formula	space group	case	theory	remark	maximum atom-resolved spin moment [μ_B]	lab value
rhombohedral manganese bismuth telluride (MnBi$_{2}$Te$_{4}$)	R$\bar{3}$m	-	PBE+D3(BJ)	-	4.171	ordered moment = 4.04 μB (for Mn, 10 K, neutron powder diffraction)
rhombohedral scandium indium nitride (ScInN$_{2}$)	R$\bar{3}$m	neutral Sc-site vacancy, 28-atom supercell	mBJ	-	0.338	-
Ba2CoO4	Pnma	-	PBE+U	not the ground state	3.156	Ba2CoO4 (monoclinic, P21/c): ordered moment = 2.69 μB (single crystal, for Co, 5 K, single-crystal neutron diffraction)
hexagonal Mn$_{2}$SeTe	P$\bar{6}$m2	-	DFT (PBEsol)	-	3.769	-
cubic europium(II) telluride (EuTe)	Fm$\bar{3}$m	-	DFT (PBE)	-	7.026	ordered moment = 6.94 μB (NaCl type, for Eu, extrapolated to 0 K)
trigonal tin platinum sulfide (Sn$_{2}$PtS$_{6}$)	P$\bar{3}$m1	N incorporated on the S sublattice (site 1 of 3), on 1 of 24 sublattice sites	PBE+D3(BJ)	-	0.523	-
CdMnTe2	Cmmm	-	DFT (PBE)	-	4.279	-
Sc4AlN5	C2/m	neutral Sc vacancy (site 1 of 2), 30-atom cell	DFT (PBEsol)	-	0.129	-
rhombohedral Sn$_{3}$Ge$_{3}$N$_{8}$	R$\bar{3}$m	Cr incorporated on the Ge sublattice (4-fold site), on 1 of 6 sublattice sites	DFT (PBEsol)	-	1.753	-
orthorhombic lithium cobalt chloride (Li$_{2}$CoCl$_{4}$)	Cmmm	-	DFT (PBEsol)	-	2.475	ordered moment = 2.19 μB (for Co, in a crystal that orders only below 7 K, at 3.5 K, by neutron diffraction, on a powder)
Au-Ag compound Au$_{5}$Ag	-	thin film exposing the (110) face, parent-cubic {210} orientation, thickness of about 8 Å, with replacement of the outermost gold by nickel	DFT-LDA	-	0.493	-
Mg3ZnO4	Pm-3m	neutral Zn vacancy, 32-atom cell	RPBE	-	0.145	-
monoclinic CoC$_{2}$N$_{2}$S$_{2}$	C2/m	2D slab, number of layers: 2	HSEsol	-	0.888	-
MgCuO3	R-3, no. 148	-	SCAN	-	0.550	-
orthorhombic chromium sulfur bromide (CrSBr)	Pmmn	-	r²SCAN+rVV10	-	2.779	ordered moment = 3.09 μB (for Cr, at 1.8 K, by neutron diffraction, on a powder)
MgNiO2	R-3m	(11-20) surface, 7.4 Å film	DFT (PBE)	-	1.524	-
molysite (iron(III) chloride)	R$\bar{3}$	2D slab, layer count 1	HSE06 hybrid DFT	not the ground state	4.124	-
monoclinic H$_{4}$MnO$_{2}$Br$_{2}$	C2/m	-	optB86b-vdW	not the ground state	4.436	-
CoRu	P4/mmm	(110) surface, 3.6 Å film	r²SCAN+rVV10	doubtful	1.708	-
rhombohedral chromium trifluoride (CrF$_{3}$)	R$\bar{3}$c	-	WC	-	2.717	ordered moment = 3 μB (rhombohedral VF3 type, for Cr, neutron diffraction)
orthorhombic chromium niobium selenide (CrNbSe$_{4}$)	Pmn2$_{1}$	2D slab, layer count 1	HSE06 hybrid DFT	-	3.056	-
SrTiO3	R3m	neutral Ti vacancy, 35-atom cell	DFT (PBEsol)	-	0.396	-
triclinic titanium niobium vanadium oxide (Ti$_{2}$NbVO$_{8}$)	P1	Zr incorporated on the Ti sublattice (site 2 of 2), on 1 of 6 sublattice sites	revPBE	-	1.532	-
monoclinic cesium manganese telluride (Cs$_{2}$MnTe$_{2}$)	C2/c	-	r²SCAN+rVV10	-	4.350	-